DFT results

We ran DFT-PBE on MnSiCO in Cm (+1.5% biaxial strain in the (001) plane) and found that its cell length a is 5.426 angstrom, its unit cell dimension b is 3.192 angstrom, its lattice parameter c is 5.344 angstrom, its density ρ is 3.985 g/cm3, its mean nearest-neighbor separation is 1.865 angstrom and its min. O–1NN distance is 1.765 angstrom.
We ran r²SCAN+rVV10 on nickeline (nickel arsenide) (under an applied pressure of 10 GPa) and found that its electronic density of states near the Fermi level (within about 0.2 eV) is 0.418 states/eV per atom and its average Fermi velocity is 6.877 10⁵ m/s.
When Ag2CoSn in Pm (spins ferromagnetic) is calculated with DFT-PBEsol, the cell length a is 4.928 angstrom, the unit cell dimension b is 4.578 angstrom, the lattice parameter c is 5.810 angstrom, the density ρ is 9.968 g/cm3, the mean nearest-neighbor separation is 2.643 angstrom and the ∠(a, c) of the conventional cell is 90.48 °.
We ran PET-OMat-S (machine-learned potential) on W2CrO9 in P4/mmm and found that its incompressibility is 154 GPa.
When ordered Mg0.25Zn0.75O in P3m1 (ε_biax = -2.4% in the (0001) plane) is calculated with DFT-PBEsol, the lattice strain Δd/d_0 of the (0001) planes is 2.420 %.
We ran MACE-MPA-0 (machine-learned potential) on FeSi-type cobalt monosilicide (+1% axial strain in the [001] direction) (remark: without LO-TO splitting) and found that its maximum zone-center phonon frequency (no LO-TO splitting) is 412 cm-1. When unstrained CoSi (P213) is measured, the highest zone-centre phonon is 420 cm⁻¹ (single crystal, infrared reflectivity).
We ran GW (G0W0@PBE) on CsSnClI2 in Pmmm (-0.5% axial strain in the [010] direction) and found that its calculated smallest valence-to-conduction band gap at the same k-point is 2.718 eV.
When BaPbHf2O6 in Cm is calculated with DFT (LDA), the calculated band-gap energy is 3.6 eV.
We ran DFT-PBEsol on chalcopyrite zinc silicon arsenide (remark: doubtful) and found that its total (electronic + ionic) dielectric constant is 15.
We ran DFT-PBEsol on MgCdNF in P3m1 (ε_biax = -1.5% in the (0001) plane) and found that its lattice strain Δd/d_0 of the (0001) planes is 1.491 %.
When Li4Au3Cu3Ge2 in Cm (+3.6% biaxial (010) strain at constant perpendicular cell length) is calculated with DFT-PBE, the electronic density of states near the Fermi level (within about 0.4 eV) is 0.318 states/eV per atom and the mean in-plane stress (negative in compression) is 4.620 GPa.
We ran MACE-MPA-0 (machine-learned potential) on LaLuAl2O6 in I-42m (+2% axial strain in the [110] direction) and found that its E(ε) − E(0) is 2.955 meV per atom and its tension-positive uniaxial stress is 4.383 GPa.
When MnCoB2 in Pmn2_1 (+2.4% axial strain in the [001] direction) is calculated with DFT-PBE, the longest center-to-vertex distance in the B coordination polyhedron is 1.818 angstrom and the average lateral strain is -0.692 %.
When InGa2As2Sb in Imm2 is calculated with PET-OMat-S (machine-learned potential), the heat of formation is -0.2 eV per atom.
We ran DFT-PBE on HfNbSi2O8 in P2 (-2.4% axial strain in the [100] direction) and found that its longest center-to-vertex distance in the Hf coordination polyhedron is 2.093 angstrom and its average lateral strain is 0.609 %.
When vanadium dioxide(R) (ε_biax = +1.2% in the (110) plane) is calculated with PET-OMat-S (machine-learned potential) (remark: doubtful: it relaxed to a cell whose proportions differ from the given one's by over 8%), the E(ε) − E(0) is 4.768 meV per atom and the mean in-plane stress (negative in compression) is 6.051 GPa.
When ordered Ga0.5Al0.5As0.5Sb0.5 in R3m is calculated with DFT-PBE (remark: without LO-TO splitting), the maximum zone-center phonon frequency (no LO-TO splitting) is 343 cm-1.
When LuScTa2O8 in P2 (ε_biax = -2.25% in the (001) plane) is calculated with DFT-PBEsol, the average volume per atom is 12 Å³ per atom.
We ran DFT (LDA) on Ga2AlP3 in P3m1 (remark: without LO-TO splitting) and found that its maximum zone-center phonon frequency (no LO-TO splitting) is 449 cm-1.
We ran PET-MAD-S 1.6 (machine-learned potential) on TiMoN in I-4m2 and found that its average volume per atom is 12 Å³ per atom.
When lithium hexafluoroarsenate (LiAsF6) in R-3 is calculated with DFT-PBEsol, the total (electronic + ionic) dielectric constant is 6.
When HfTi2VO8 in Cm (ε_biax = -1.5% in the (001) plane) is calculated with DFT-PBE, the total magnetic moment per atom is 0.1 μB per atom.
We ran PET-OMat-S (machine-learned potential) on Co5Ni3Si2Ge2 in Pmm2 (remark: without LO-TO splitting) and found that its maximum zone-center phonon frequency (no LO-TO splitting) is 413 cm-1.
When a nanosheet of CoBi2Te4 is calculated with DFT-PBEsol, the total magnetic moment per atom is 0.1 μB per atom.
We ran PET-OMat-S (machine-learned potential) on ScHfFe4 in F-43m (ε_biax = -1.5% in the (110) plane) and found that its E(ε) − E(0) is 4.503 meV per atom and its mean in-plane stress (negative in compression) is -3.384 GPa.
We ran PBE+D3(BJ) on MoWS2Se2 in P3m1 and found that its density ρ is 7.513 g/cm3, its mean nearest-neighbor separation is 2.448 angstrom, its cell length a is 3.214 angstrom, its lattice parameter c is 12.40 angstrom and its average distance from the W site to its 6 nearest neighbors is 2.472 angstrom.
When ScNbO4 in P-4m2 is calculated with DFT-PBE (remark: doubtful), the electron effective mass is 0.64 m0.
We ran Stillinger-Weber (force field) on Cd3Zn3Se2Te4 in P3m1 and found that its lowest Γ-point phonon frequency excluding acoustic modes (imaginary reported as negative) is 26.46 cm-1.
When Al3V3P8 in R3 is calculated with PET-OMat-S (machine-learned potential) (remark: without LO-TO splitting), the maximum zone-center phonon frequency (no LO-TO splitting) is 447 cm-1.
When CoPd2Au2Cu in Pm is calculated with DFT-PBEsol, the total magnetic moment per atom is 0.4 μB per atom.
We ran DFT-PBEsol on Zr2TiGeO8 in Cm (ε_biax = -3.6% in the (010) plane) (remark: doubtful) and found that its electron effective mass is 4.18 m0.
When MoW2 in P-3m1 is calculated with DFT-PBEsol, the electronic density of states near the Fermi level (within about 0.2 eV) is 0.492 states/eV per atom, the average Fermi velocity is 8.003 10⁵ m/s, the direction-averaged ω_p is 7.898 eV, the ab-plane unscreened plasma frequency is 7.876 eV, the Drude ħω_p (c-axis component) is 7.942 eV and the orientationally averaged ρλ figure of merit is 7.418 10⁻¹⁶ Ω m².